Calculated properties

Q: What does HSEsol give for Cu$_{2}$HgHfTe$_{4}$ (Pma2)?
A: The E$_{form}$ is -0.5 eV/atom.

Q: What does DFT-r2SCAN give for Li$_{2}$Cd$_{2}$Se$_{3}$ (P4$_{2}$/nmc)?
A: The E$_{form}$ is -1.0 eV/atom.

Q: What does r²SCAN+rVV10 give for NiRuTaTe2 (Pnma)?
A: The E$_{form}$ is -0.3 eV/atom.

Q: What does DFT-r2SCAN give for Sr2TeBr2 (P-3m1)?
A: The E$_{form}$ is -2.2 eV/atom.

Q: What does r²SCAN+U+rVV10 give for NaMnPO$_{4}$·H$_{2}$O (P2$_{1}$)?
A: The E$_{form}$ is -2.0 eV/atom.

Q: What does DFT-PBE give for Li$_{2}$FeF$_{4}$ (Cmmm)?
A: The E$_{form}$ is -2.5 eV/atom.

Task: estimate the r²SCAN+rVV10 result for Tl$_{2}$CdSnTe$_{4}$ (I$\bar{4}$2m).
Answer: E$_{form}$ -0.4 eV/atom

Task: estimate the DFT-r2SCAN result for Sr2TiGeO6 (Fm-3m).
Answer: E$_{form}$ -3.0 eV/atom

Task: estimate the r²SCAN+U result for K$_{3}$CoFeO$_{5}$ (P1).
Answer: E$_{form}$ -1.5 eV/atom

Task: estimate the DFT-PBE result for α-Pt$_{2}$Si.
Answer: E$_{form}$ -0.7 eV/atom
Experiment gives it a formation enthalpy of -190 kJ/mol (298.15 K, calorimetry).

Q: What does DFT-r2SCAN give for Zr2FeSb2 (Pmc21)?
A: The E$_{form}$ is -0.6 eV/atom.

Q: What does r²SCAN+U+rVV10 give for K$_{2}$Mn$_{5}$Cl$_{12}$ (P$\bar{1}$)?
A: The E$_{form}$ is -1.8 eV/atom.

Task: estimate the r²SCAN+rVV10 result for CsAg$_{2}$As (I4$_{1}$/amd).
Answer: E$_{form}$ -0.2 eV/atom

Task: estimate the DFT-r2SCAN result for LaCuO3 (Im-3).
Answer: E$_{form}$ -2.3 eV/atom

Task: estimate the DFT-PBE result for Ni$_{6}$AlSi$_{2}$ (P$\bar{6}$2m).
Answer: E$_{form}$ -0.5 eV/atom

Q: What does r²SCAN+U give for MgTiMo$_{2}$O$_{6}$ (Imm2)?
A: The E$_{form}$ is -2.4 eV/atom.